Calculated properties

At the r2SCAN level, Sn3SbP4 (space group Pm-3m) shows a volume of 22 Å³/atom.
At the r2SCAN level, MgAuN (space group F-43m) shows a volume of 14 Å³/atom.
At the r2SCAN level, Co2MnIn (space group Fm-3m) shows a volume of 14 Å³/atom.
At the r2SCAN level, trigonal AsCaHZn (space group P3m1, No. 156) shows a volume of 17 Å³/atom.
At the PBEsol level, LiCuI2 (space group I-42d) shows a volume of 29 Å³/atom.
At the r²SCAN+rVV10 level, rhombohedral Br3K (space group R-3m, No. 166) shows a volume of 32 Å³/atom.
At the vdW-DF3-opt2 level, 2H-I2Pb (space group P-3m1, No. 164) shows a volume of 42 Å³/atom. Experimentally, I2Pb (P-3m1) has a volume of 41.79 Å³/atom (diffraction).
According to r2SCAN, cubic Ga2MgPt (space group Fm-3m, No. 225) has a volume of 16 Å³/atom.
At the PBEsol level, tetragonal Hf2Pb (space group I4/mmm, No. 139) shows a volume of 23 Å³/atom.
According to r²SCAN+rVV10, BiInSe2I (space group R3m) has a volume of 33 Å³/atom.
At the r2SCAN level, monoclinic Na2O4TiZn (space group P2/c, No. 13) shows a volume of 11 Å³/atom.
At the r2SCAN level, orthorhombic Al2In2O10Si3 (space group Fdd2, No. 43) shows a volume of 17 Å³/atom.